Calculated properties

Compound  Symmetry  Case  measured  Functional  Remark  Result
Sr2MgWO6  Fm-3m  +2.4% biaxial strain in the (001) plane  -  r2SCAN meta-GGA  -  density 6.198 g cm⁻³; mean nearest-neighbor separation 2.112 Å; minimum distance from O to its nearest neighbors 1.908 Å; longest O bond length in the first coordination shell 2.115 Å; strain component in the direction normal to (001) -1.438 %
MnNi₂Si  P4₂/mmc  -  -  DFT (PBEsol)  not the ground state  density 7.433 g cm⁻³; mean nearest-neighbor separation 2.397 Å; a-axis lattice constant 5.870 Å; lattice parameter c 5.198 Å
LiHgC₁₂  P6/mmm  -  -  DFT (PBE)  -  density 3.008 g cm⁻³; mean nearest-neighbor separation 1.705 Å; a-axis lattice constant 4.297 Å
ordered Mg₀.₅Zn₀.₅FeF₅  C2  -  -  r2SCAN meta-GGA  not the ground state  density 3.784 g cm⁻³; mean nearest-neighbor separation 1.916 Å; a-axis lattice constant 8.465 Å; cell parameter along the b axis 6.100 Å; lattice parameter c 7.438 Å; conventional unit cell angle β 116.6 °
Ni₄AlAs₃  P3̄m1  P3̄m1 atomic arrangement with 12% mixed pairs  -  DFT (PBEsol)  -  density 7.318 g cm⁻³; mean nearest-neighbor separation 2.395 Å; a-axis lattice constant 3.606 Å; lattice parameter c 19.61 Å
ordered Ba₀.₅Sr₀.₅HfO₃  P4/mmm  -  -  DFT (PBE)  -  density 7.764 g cm⁻³; mean nearest-neighbor separation 2.248 Å; a-axis lattice constant 4.170 Å; lattice parameter c 8.339 Å; average distance from the Hf site to its first coordination shell 2.082 Å
AlBAsSb  R3m  -  -  r2SCAN+rVV10  -  density 5.089 g cm⁻³; mean nearest-neighbor separation 2.237 Å; a-axis lattice constant 3.278 Å; lattice parameter c 24.66 Å; average distance from the Al site to its first coordination shell 2.582 Å
HgZn₂In  F4̄3m  -  -  DFT (PBEsol)  -  density 9.334 g cm⁻³; mean nearest-neighbor separation 2.954 Å; a-axis lattice constant 6.822 Å; In-site bond length averaged over the 8 nearest neighbours 2.954 Å
Si₃Sb₄  P6₃  -  -  DFT (PBEsol)  -  density 4.311 g cm⁻³; mean nearest-neighbor separation 2.625 Å; a-axis lattice constant 10.90 Å; lattice parameter c 4.280 Å; shortest distance between silicon and a neighbouring atom 2.624 Å
Cs₃GaCl₆  Fm3̄m  -  -  DFT (PBEsol)  -  density 3.346 g cm⁻³; mean nearest-neighbor separation 2.758 Å; a-axis lattice constant 11.06 Å; Ga-site bond length averaged over the 6 nearest neighbours 2.364 Å
Ti₅W₃  Im3̄m  -  -  DFT (PBE)  -  density 10.12 g cm⁻³; mean nearest-neighbor separation 2.762 Å; a-axis lattice constant 6.379 Å; Ti-site bond length averaged over the 8 nearest neighbours 2.762 Å
HfZr₂GeO₈  Pmm2  -  -  DFT (PBEsol)  -  density 7.197 g cm⁻³; mean nearest-neighbor separation 2.008 Å; a-axis lattice constant 3.508 Å; cell parameter along the b axis 3.519 Å; lattice parameter c 10.50 Å; Ge-site bond length averaged over the 4 nearest neighbours 1.967 Å
CO₂  I4̄2d  -  CO2 (dry ice, Pa-3): density 1560 kg/m³  DFT (PBEsol)  -  density 3.210 g cm⁻³; mean nearest-neighbor separation 1.394 Å; a-axis lattice constant 3.916 Å; lattice parameter c 5.939 Å; C-site bond length averaged over the 4 nearest neighbours 1.394 Å
Li₂AuCl₃  P3̄m1  -  -  DFT (PBEsol)  -  density 4.925 g cm⁻³; mean nearest-neighbor separation 2.583 Å; a-axis lattice constant 3.660 Å; lattice parameter c 9.219 Å; Li-site bond length averaged over the 6 nearest neighbours 2.554 Å
CaCdGe  P-62m  -  a = 7.306, c = 4.479 Å (hexagonal P-62m, powder XRD)  DFT (PBEsol)  -  density 5.572 g cm⁻³; mean nearest-neighbor separation 2.860 Å; a-axis lattice constant 7.234 Å; lattice parameter c 4.441 Å; Ge-site bond length averaged over the 9 nearest neighbours 2.967 Å
VPtS₄  C2/m  -  -  PBE+D3(BJ)  -  density 5.982 g cm⁻³; mean nearest-neighbor separation 2.380 Å; a-axis lattice constant 11.82 Å; cell parameter along the b axis 3.402 Å; lattice parameter c 5.991 Å; conventional unit cell angle β 120.4 °
CuC2N2Se2  P-1  -  -  PBE+D3(BJ)  -  density 3.518 g cm⁻³; mean nearest-neighbor separation 1.452 Å; a-axis lattice constant 3.938 Å; cell parameter along the b axis 5.617 Å; lattice parameter c 6.229 Å; average distance from the Se site to its first coordination shell 1.794 Å
AgCuAl2  P4/mmm  -  -  DFT (PBE)  -  density 6.118 g cm⁻³; mean nearest-neighbor separation 2.674 Å; a-axis lattice constant 2.863 Å; lattice parameter c 7.464 Å; Ag-site bond length averaged over the 8 nearest neighbours 2.884 Å
hexagonal GeO₂  -  -  density 4.28 g/cm³ (hexagonal quartz-like), a = 4.972, c = 5.684 Å (trigonal, C8 type)  DFT (PBE)  -  density 4.021 g cm⁻³; mean nearest-neighbor separation 1.780 Å; a-axis lattice constant 5.086 Å; lattice parameter c 5.787 Å; shortest distance between germanium and a neighbouring atom 1.780 Å
Fe2SSe  P21/m  -  -  DFT (PBEsol)  -  density 6.687 g cm⁻³; mean nearest-neighbor separation 2.303 Å; a-axis lattice constant 5.639 Å; cell parameter along the b axis 3.448 Å; lattice parameter c 6.064 Å; conventional unit cell angle β 110.3 °
NaNbS2  P63/mmc  -  a = 3.336, c = 14.52 Å  DFT (PBEsol)  -  density 4.294 g cm⁻³; mean nearest-neighbor separation 2.559 Å; a-axis lattice constant 3.380 Å; lattice parameter c 14.07 Å; S-site bond length averaged over the 7 nearest neighbours 2.696 Å
PdNi  R-3m  -  -  DFT (PBEsol)  -  density 10.76 g cm⁻³; mean nearest-neighbor separation 2.589 Å; a-axis lattice constant 2.656 Å; lattice parameter c 12.51 Å; shortest distance between palladium and a neighbouring atom 2.589 Å
MgHf₂O₅  Cmcm  -  -  r2SCAN meta-GGA  -  density 7.315 g cm⁻³; mean nearest-neighbor separation 2.008 Å; a-axis lattice constant 3.939 Å; cell parameter along the b axis 10.26 Å; lattice parameter c 10.36 Å; Hf-site bond length averaged over the 6 nearest neighbours 2.082 Å
W2S3Se  Pmc21  -  -  PBE+D3(BJ)  -  density 8.325 g cm⁻³; mean nearest-neighbor separation 2.427 Å; a-axis lattice constant 3.185 Å; cell parameter along the b axis 5.511 Å; lattice parameter c 12.34 Å
MgCo₃O₄  P3m1  -  -  DFT (PBEsol)  not the ground state  density 4.892 g cm⁻³; mean nearest-neighbor separation 1.929 Å; a-axis lattice constant 3.176 Å; lattice parameter c 10.30 Å; Co-site bond length averaged over the 4 nearest neighbours 1.939 Å
rutile NbO₂  -  -  density 5.9 g/cm³ (rutile type), a = 4.84, c = 2.99 Å (rutile type, powder)  DFT (PBEsol)  -  density 5.967 g cm⁻³; lattice parameter c 2.884 Å
SrPt3O6  Cmmm  -  -  DFT (PBEsol)  -  density 10.43 g cm⁻³; mean nearest-neighbor separation 2.038 Å; a-axis lattice constant 7.295 Å; cell parameter along the b axis 10.31 Å; lattice parameter c 3.253 Å; Sr-site bond length averaged over the 8 nearest neighbours 2.490 Å
PtFe  C2/m  -  PtFe (tetraferroplatinum, P4/mmm): density 15.07 g/cm³  DFT (PBEsol)  -  density 15.50 g cm⁻³; mean nearest-neighbor separation 2.585 Å; a-axis lattice constant 8.869 Å; cell parameter along the b axis 2.707 Å; lattice parameter c 4.594 Å; conventional unit cell angle β 102.8 °
zinc-blende HgSe  -  under biaxial strain of +3% in the (001) plane  unstrained HgSe (cubic, F-43m): density 8.21 g/cm³ (298 K)  DFT (PBEsol)  -  density 7.958 g cm⁻³; mean nearest-neighbor separation 2.669 Å; minimum distance from Hg to its nearest neighbors 2.669 Å; longest Hg bond length in the first coordination shell 2.669 Å; strain component in the direction normal to (001) -4.668 %
Na₃AsSe₄  I4̄3m  -  -  DFT (PBEsol)  -  density 3.942 g cm⁻³; mean nearest-neighbor separation 2.588 Å; a-axis lattice constant 7.290 Å; As-site bond length averaged over the 4 nearest neighbours 2.349 Å
WPI  P6̄m2  -  -  rev-vdW-DF2  -  density 9.268 g cm⁻³; mean nearest-neighbor separation 2.631 Å; a-axis lattice constant 3.378 Å; lattice parameter c 12.39 Å; P-site bond length averaged over the 3 nearest neighbours 2.448 Å
Ba₂PbTi₃O₉  Cmm2  -  -  DFT (PBEsol)  -  density 6.704 g cm⁻³; mean nearest-neighbor separation 2.056 Å; a-axis lattice constant 5.577 Å; cell parameter along the b axis 16.73 Å; lattice parameter c 4.086 Å; Pb-site bond length averaged over the 12 nearest neighbours 2.837 Å